First-principles data

r²SCAN run on SiO2 (silicon(IV) oxide), (001)-cut slab, about 9 Å thick finished: ionization potential (IP) = 8.50 eV
r²SCAN run on (010)-oriented ordered In0.25Ga0.25Al0.5N surface (Cm, no. 8), 6.5 Å film finished: ionization potential (IP) = 5.69 eV
PBEsol run on (10-10)-oriented wurtzite magnesium telluride surface, 11.9 Å film finished: ionization potential (IP) = 5.88 eV
r²SCAN+D3(BJ) run on (010)-oriented MgCdZnO3 surface (Cm, no. 8), 5.0 Å film finished: ionization potential (IP) = 5.70 eV
PBE+D3(BJ) run on Bi3AsSe6 (Cm, no. 8), 2D slab, 1 layer (remark: doubtful) finished: ionization potential (IP) = 5.71 eV
PBEsol run on (100)-oriented Ge2Si5C surface (I-4, no. 82), 10.5 Å film finished: ionization potential (IP) = 4.87 eV
r²SCAN+D3(BJ) run on orthorhombic Sb2Se3 (Pnma), sheet, 2 layers finished: ionization potential (IP) = 5.22 eV; vs lab value: Sb2Se3 (orthorhombic, Pbnm setting, Pnma): ionisation energy 5.13 eV ((100) face, XPS valence band edge and secondary electron cut-off)
HSE06@PBE run on (110)-oriented anatase-type zirconium(IV) oxide surface (I41/amd, no. 141), 7.1 Å film finished: ionization potential (IP) = 7.12 eV
PBEsol run on KSr2AsI2 (P-6m2), (11-20) surface, 6.7 Å film finished: ionization potential (IP) = 2.66 eV
PBE run on (11-20)-oriented MgScGaO4 surface (R3m, no. 160), 6.6 Å film finished: ionization potential (IP) = 5.96 eV
LDA run on MnBi2Te4 (R-3m, no. 166), 2D slab, 2 layers (remark: not the ground state) finished: ionization potential (IP) = 4.74 eV
PBE run on InP (indium monophosphide), (110)-cut slab, about 13 Å thick finished: ionization potential (IP) = 5.18 eV
PBE run on (11-20)-oriented 4H-zinc monosulfide surface, 5.8 Å film finished: ionization potential (IP) = 6.19 eV; vs lab value: ZnS (phase not stated): ionisation energy 7.5 eV (photothreshold)
PBE+rVV10L run on ordered TiS1.5Se0.5 (Cm, no. 8), 2D slab, 2 layers (remark: doubtful) finished: ionization potential (IP) = 6.08 eV
PBE+D3(BJ) run on Al2O3 (R-3), (11-20) surface, 7.3 Å film finished: ionization potential (IP) = 7.26 eV
r²SCAN run on (010)-oriented GaAl2Bi3 surface (Imm2, no. 44), 13.5 Å film finished: ionization potential (IP) = 4.38 eV
HSE06@PBE run on SnMgO2 (Aem2, no. 39), 2D slab, 2 layers finished: ionization potential (IP) = 5.44 eV
HSE06@PBE run on AlTaO4 (I41md), (110) surface, 4.6 Å film finished: ionization potential (IP) = 9.28 eV
r²SCAN+D3(BJ) run on wurtzite InSb (P63mc), (11-20) surface, 9.2 Å film finished: ionization potential (IP) = 4.98 eV; vs lab value: InSb (F-43m): ionisation energy 4.77 eV (photothreshold)
HSE06@PBE run on (111)-oriented antifluorite dilithium telluride surface, 3.7 Å film finished: ionization potential (IP) = 5.18 eV
PBE+D3(BJ) run on InGaP2 (Pmn21), (110) surface, 3.6 Å film finished: ionization potential (IP) = 4.69 eV
PBE+D4 run on CdZnTe2 (P3m1), (11-20) surface, 4.5 Å film finished: ionization potential (IP) = 5.60 eV
PBEsol run on (010)-oriented In2GaP3 surface (Imm2, no. 44), 12.1 Å film finished: ionization potential (IP) = 5.08 eV
PBEsol run on (100)-oriented LiGaSSe surface (Pmn21, no. 31), 9.7 Å film finished: ionization potential (IP) = 5.79 eV